1. (100) monoclinic AlIn₄P₂As₃ surface (space group C2), slab thickness = 18.7 Å: DFT (PBEsol) average nearest-neighbour interatomic distance 2.506 Å, film thickness (nucleus to nucleus) 18.54 Å, shortest interatomic distance 2.375 Å
2. Sn3GeS4, sheet: revPBE (remark: doubtful) ionization energy 4.82 eV
3. CaF2-type platinum dialuminide, neutral V_Pt defect, periodic cell with 48 atoms: DFT-LDA (remark: doubtful) N(E) within ~0.4 eV of EF 0.376 states/eV per atom
4. CoWP (space group Pnma), (001) surface, 6.7 Å film: DFT-LDA N(E) within ~0.2 eV of EF 0.632 states/eV per atom
5. monoclinic HgCd₃Se₂S₂ (space group Pm): r2SCAN meta-GGA direction-averaged hole mass mh (harmonic mean) 0.229 m0
6. tetragonal barium aluminum tantalate (space group P4/mmm), neutral V_O defect (next to 1 Al and 1 Ta), periodic cell with 40 atoms: DFT (PBE) average nearest-neighbor outward relaxation at the defect site 0.188 Å, largest displacement of a host atom 0.189 Å
7. tetragonal Ti₄CN₃ (space group P4/mmm): DFT (PBE) cell length a 3.018 Å, cell length c 8.549 Å
8. W2S3Se (space group P3m1), neutral O interstitial, 24-atom cell, from the pure elements: PBE+D3(BJ) formation energy 0.74 eV
9. orthorhombic PdNiSi₂ (palladium nickel silicide) (space group Pmn2₁): DFT (PBE) N(E) within ~0.4 eV of EF 0.307 states/eV per atom
10. argutite (germanium(IV) oxide), (110) surface, slab thickness = 6.3 Å: PET-OMat-S (machine-learned potential) surface energy σ 0.64 J/m2
11. monoclinic Al₂Ga₂In₂SbAs₅ (space group C2): MACE-MPA-0 (machine-learned potential) bulk modulus B0 58 GPa
12. monoclinic MoW₃S₆Te₂ (space group Pm): HSE06@PBE calculated bandgap energy 1.11 eV
13. cubic ordered Ga₀.₂₅Al₀.₇₅N (space group P4̄3m): HSE06@PBE calculated max. energy gap near EF 4.680 eV, calculated gap between the highest occupied and lowest unoccupied levels 4.680 eV; vs lab value: Ga0.25Al0.75N (alloy, P63mc): band gap 5.2 eV (film, doped, 295 K, photoluminescence)
14. H4CdZnO4 (space group P2/m), sheet, 1 layer: DFT-LDA E_vac − E_CBM 2.11 eV
15. L10 CuAu: DFT (PBEsol) volume 14.2 Å³ per atom; vs lab value: volume 14.39 Å³/atom (diffraction)
16. galena (lead monosulfide) (space group Fm3̄m), (001) surface, slab thickness = 11.8 Å: PW91 ionization energy 4.39 eV; vs lab value: PbS (Fm-3m): ionisation energy 5 eV (photoemission threshold)
17. tetragonal Pb₂HfTiO₆ (lead hafnium titanium oxide) (space group P4mm), Ga_Pb defect, 1 of 6 replaced: DFT (PBE) (remark: doubtful) largest on-site spin moment 0.155 μ_B
18. trigonal intermetallic Al₂Ni (space group P3̄m1): PET-OMat-S (machine-learned potential) volume 13.8 Å³ per atom
19. trigonal Ga₃AsSb₂ (space group P3m1), Ge_Sb defect (site 1 of 2), +3% equibiaxial strain in (0001) ∥ cubic {111}, replacing 1 in every 8: r2SCAN meta-GGA (remark: doubtful: it includes the strain energy of another functional's geometry) energy of substitution 0.73 eV
20. (001) tetragonal ordered Mg₀.₅Zn₀.₅O surface (space group I4₁/amd), slab thickness = 10.6 Å: DFT (PBE) E_vac − E_CBM 3.01 eV
21. PtTiSe₃Te, As_Te defect in a sheet, with 12.5% arsenic: DFT (PBEsol) vertical distance between the top and bottom atoms 3.505 Å, average distance from the dopant site to its 3 nearest neighbors 2.622 Å, areal strain based on area per atom -0.948 %
22. (110) Heusler Co₂MnSi surface (space group Fm3̄m), slab thickness = 3.9 Å: r²SCAN+rVV10 total magnetic moment per atom 1.45 μB per atom
23. rhombohedral C₃Si₂ (space group R3m): r2SCAN meta-GGA calculated max. energy gap near EF 0.552 eV, calculated gap between the highest occupied and lowest unoccupied levels 0.552 eV
24. orthorhombic CoPtSi₂ (cobalt platinum silicide) (space group Pmc2₁), (010) surface, slab thickness = 5.9 Å: DFT (PBEsol) surface energy σ 2.36 J/m2
25. rhombohedral SnPbSSe (space group R3m), Al_Sn defect, 1 of 7 replaced: PET-MAD-S 1.6 (machine-learned potential) energy of substitution -0.66 eV
26. hexagonal NaSnP (sodium tin phosphide) (space group P6₃mc): PET-MAD-S 1.6 (machine-learned potential) ΔHf -0.41 eV/atom
27. tetragonal Zr₂As₃Se (space group P4mm), neutral As_Se defect, periodic cell with 24 atoms: optB88-vdW N(E) within ~0.4 eV of EF 0.247 states/eV per atom
28. trigonal MgHg₂S₃ (magnesium mercury sulfide) (space group P3m1): r2SCAN meta-GGA cell length a 4.138 Å, cell length c 10.08 Å, crystallographic density Dx 5.795 g/cc, average nearest-neighbour interatomic distance 2.509 Å, shortest interatomic distance 2.447 Å
29. trigonal GaIn₂B₃N₃P₃ (space group P31m): PET-MAD-S 1.6 (machine-learned potential) volume 13.1 Å³ per atom
30. MgAl2N2 (space group R-3m), (11-20) surface, 4.5 Å film: HSE06 hybrid DFT calculated direct gap Eg,dir 0.922 eV
31. Cu5Zn2 (space group C2/m), (001) surface, 5.8 Å film: DFT-LDA N(E) within ~0.2 eV of EF 0.279 states/eV per atom
32. PtIn2 (space group Fm-3m), Zn substituting for In, 1 in 16: DFT (PBEsol) N(E) within ~0.4 eV of EF 0.406 states/eV per atom